Computed values

| compound | symmetry | case | functional | result | lab value |
|---|---|---|---|---|---|
| BeSiN2 | P212121 | - | DFT-r2SCAN | volume per atom 8.7 Å3/atom | BeSiN2 (Pna21): volume 8.36 Å³/atom (diffraction) |
| C3H5N3S2 | P1 | - | r2SCAN+D4 | net spin moment 0.00 μ_B/atom | - |
| LiCaAlAs2 | P3m1, trigonal | - | DFT-HSE06 | calculated smallest valence-to-conduction band separation at the same k-point 1.14 eV | - |
| YAuSe2 | Pnnm, orthorhombic | - | DFT-HSE06 | calculated smallest valence-to-conduction band separation at the same k-point 2.08 eV | - |
| SmScSi | P4/nmm, tetragonal | - | DFT-PBE | heat of formation -0.62 eV atom⁻¹ | - |
| BaCa(CO3)2 | C2, monoclinic | - | DFT-r2SCAN | heat of formation -2.38 eV atom⁻¹ | - |
| PS4 | P1, triclinic | - | r2SCAN+D4 | net spin moment 0.00 μ_B/atom | - |
| W3MoSi8 | C222, orthorhombic | - | DFT-r2SCAN | net spin moment 0.00 μ_B/atom | - |
| MgCd2TeO6 | R3, rhombohedral | - | r2SCANh | net spin moment 0.00 μ_B/atom | - |
| KMnO2 | P21/m, monoclinic | - | r2SCAN+U+rVV10 | volume per atom 13.1 Å3/atom | - |
| KAgSe | P4/nmm, tetragonal | start: HSE06 | GW (G₀W₀@HSE06) | calculated energy gap 1.92 eV | - |
| defect chalcopyrite CdAl2S4 | I-4 | - | DFT-HSE06 | calculated smallest valence-to-conduction band separation at the same k-point 4.07 eV | band gap 3.94 eV (single crystal, 85 K, transmittance and reflectance) |